Ta2NiS5 in Cmcm | r2SCAN0 | unit-cell parameter a 3.424 Å | unit-cell edge length b 12.822 Å | unit-cell parameter c 15.098 Å; vs experiment: a = 3.415, b = 12.146, c = 15.097 Å (orthorhombic, earlier experimental structure determination, on the paper's own axes)
monoclinic CuO | vdW-DF-cx | formation energy -0.64 eV atom⁻¹; vs experiment: formation enthalpy -157.3 kJ/mol (monoclinic)
rhombohedral LiNbO3 in R3c, No. 161 | BEEF-vdW | polycrystalline shear modulus G 50.5 GPa | tensile modulus (isotropic) 130 GPa | Poisson's ratio (polycrystalline average) 0.288 | C11 181 GPa | C12 63.8 GPa | C13 56.2 GPa; vs experiment: shear modulus 66.86 GPa (trigonal, single crystal, 298 K, Hill average of single-crystal constants, adiabatic, ultrasonic pulse), Young's modulus 170 GPa, Poisson's ratio 0.25, C11 203 GPa (single crystal, constant field), C12 55 GPa (single crystal, 298 K), C13 75 GPa (single crystal)
7M weberite Ca2O7Ta2 | B3LYP | atomic volume 13.2 Å^3/atom; vs experiment: Ca2O7Ta2 (Fd-3m): volume 12.67 Å³/atom (diffraction)
TeZn in F-43m, No. 216 | PBE0 (remark: of the electrons alone, at long wavelengths) | refraction index 2.70 | birefringence magnitude 0.000; vs experiment: refractive index 2.93 (cubic, point group -43m, single crystal, at 690 nm)
delafossite CuInO2 in R-3m, No. 166 | HSEsol (remark: the highest of several in any direction) | ωLO(q → 0) 744 cm-1
orthorhombic LaGaO3 in Pnma | GGA-PBEsol | formation energy -2.77 eV atom⁻¹
Heusler GeMnRh2 in Fm-3m, No. 225 | r2SCANh | unit-cell parameter a 6.029 Å; vs experiment: a = 6.03 Å (L2_1 Heusler)
cristobalite-type BO4P in I-4, No. 82 | GGA-PBEsol | ε∞ 2.65; vs experiment: electronic permittivity 2.7 (tetragonal I-4, single crystal, in the basal plane, 300 K, FTIR reflectivity)
1T-Se2V | vdW-DF3-opt2 | polycrystalline shear modulus G 30.1 GPa | tensile modulus (isotropic) 73.4 GPa | Poisson's ratio (polycrystalline average) 0.219 | C11 132 GPa | C12 22.3 GPa | C13 21.2 GPa
α-IrLi2O3 | r²SCAN | theoretical Eg (direct) 0.17 eV; vs experiment: band gap 0.34 eV (optical conductivity onset)
orthorhombic PtSi in Pnma, No. 62 | GGA-PBE | unit-cell parameter a 5.657 Å | unit-cell edge length b 3.634 Å | unit-cell parameter c 5.986 Å; vs experiment: a = 5.93 Å (oP8, on the paper's own axes)
MgGa2S4 in C2/c | HSEsol | unit-cell parameter a 12.741 Å | unit-cell edge length b 22.480 Å | unit-cell parameter c 6.360 Å | unit cell parameter beta 108.55 degrees
Ag2Cs2S4Ti in P4_2/mcm, No. 132 | r²SCAN | formation energy -1.20 eV atom⁻¹
D022 VAl3 in I4/mmm | SCAN | spin magnetic moment of V 0.35 Bohr magnetons
D024 HfPd3 | HSE06, corrected for spin-orbit coupling | formation energy -1.00 eV atom⁻¹; vs experiment: formation enthalpy -354 kJ/mol
AlFe3 in Fm-3m, No. 225 | vdW-DF-cx | net magnetization 1.47 μB/atom; vs experiment: saturation moment per atom 1.3 μB
Tl2CdSnSe4 in I-42m | LDA | formation energy -0.39 eV atom⁻¹
FeSiO3 in Pbca | GGA-PBE | spin magnetic moment of Fe 3.26 Bohr magnetons
antifluorite Na2Se | BEEF-vdW | atomic volume 27.1 Å^3/atom; vs experiment: volume 26.31 Å³/atom (diffraction)
zinc-blende CdSe in F-43m, No. 216 | r2SCAN0 | theoretical energy band gap 2.40 eV; vs experiment: band gap 1.7 eV (zincblende, 300 K)
CdCl2 in R-3m, No. 166 | r²SCAN | cohesive energy 2.60 eV atom⁻¹; vs experiment: cohesive energy 2.57 eV per atom (heats of formation)
B20 MnSi in P213 | AM05 | formation energy -0.61 eV atom⁻¹; vs experiment: formation enthalpy -58.8 kJ/mol (298 K)
AlGdO3 perovskite | r2SCAN+D3 | formation energy -3.64 eV atom⁻¹; vs experiment: formation enthalpy -1785 kJ/mol (perovskite, 298 K)